Experimentally, unstrained Mg2Si (Fm-3m) has a Debye temperature of 398 K.
Q: What does DFT (PBEsol) give for antifluorite dimagnesium silicide (-1.6% uniaxial strain along [111])?
A: The transverse speed of sound in a polycrystal is 4.703 km/s and the elastic Debye temperature is 561.0 K.

Experimentally, Mo (Im-3m) has a volume of 15.59 Å³/atom (diffraction).
Q: What does SCAN give for Mo (molybdenum) in Im-3m, #229?
A: The volume is 16 Å³ per atom.